Calculated properties

## Cu3Au3Ta2Se8 (#21)
hybrid DFT (HSE06) results
computed band gap: 1.72 eV

## Mg2NbO2F3 (#31)
r2SCAN0 results
computed band gap: 3.32 eV

## LaNbO4 (#13)
hybrid DFT (HSE06) results
computed band gap: 4.94 eV
observed: LaNbO4 (monoclinic fergusonite, C2/c): band gap = 4.35 eV (powder, UV-vis diffuse reflectance)

## In3AsP2 (Imm2)
DFT (r2SCAN) results
computed band gap: 0.68 eV